We ran PET-OMat-S (machine-learned potential) on trigonal Al3 Cu2 Ru1 (space group P-3m1, No. 164) and found that its V/N is 13 A^3/atom.
When orthorhombic Mo1 N2 Ti1 Zr2 (space group Amm2, No. 38) is calculated with r²SCAN, the mass density is 6.957 g/cm3, the average nearest-neighbor distance is 2.117 Å, the lattice parameter a is 3.179 Å, the length of lattice vector b is 7.646 Å, the length of lattice vector c is 6.959 Å and the mean bond length between the Mo site and its 3 nearest neighbours is 2.141 Å.
When orthorhombic Cd1 Li2 S2 Se2 Si1 (space group Fmm2, No. 42) is calculated with PBEsol, the V/N is 22 A^3/atom.
When A15 Zr3Au (-3% biaxial strain in the (110) plane) is calculated with EAM (force field), the V/N is 23 A^3/atom. In experiments on unstrained Zr3Au (Pm-3n), the volume is 20.64 Å³/atom (diffraction).